- SiGe (Pmma): HSE06 calculated smallest direct gap 1.003 eV
- ScAlO3 (scandium orthoaluminate) (R32), on the lattice of GaAlO3: LDA calculated smallest direct gap 4.683 eV
- Zn2PI (R3m), at 0.5 GPa: PBEsol calculated smallest direct gap 0.804 eV
- BaTiO3 (Amm2): GW (G₀W₀@LDA) calculated smallest direct gap 4.399 eV; vs experiment: BaTiO3 (tetragonal, P4mm): smallest direct gap 3.13 eV (single crystal, 298 K, from k^2 extrapolation, optical absorption edge)
- Hf4SO7 (P1), +1% uniaxial strain along [010]: HSE06@PBE calculated smallest direct gap 4.847 eV
- SnSSe (P-3m1), -0.8% biaxial strain in the (0001) plane: PBE0@PBE calculated smallest direct gap 2.539 eV
- Sc2InAlO6 (R3), +2% biaxial strain in the (0001) plane, other dimensions held: BLYP calculated smallest direct gap 3.804 eV
- I-aurous bromide, -1.5% biaxial strain in the (001) plane: r2SCAN+D4 calculated smallest direct gap 2.061 eV
- Si3GeO8 (C2): HSE06@PBE calculated smallest direct gap 6.550 eV
- GaAl2N3 (Cmc21), -0.8% biaxial strain in the (001) plane: HSE06@PBE calculated smallest direct gap 4.780 eV; vs experiment: GaAl2N3 (alloy, P63mc): band gap 4.87 eV (film, optical transmittance and reflectance)
- Ge7Si3 (R3m), +1.5% uniaxial strain along [0001]: HSE06 calculated smallest direct gap 1.076 eV
- SrBr2 (strontium dibromide) (P42/mnm): vdW-DF-C09 calculated smallest direct gap 4.840 eV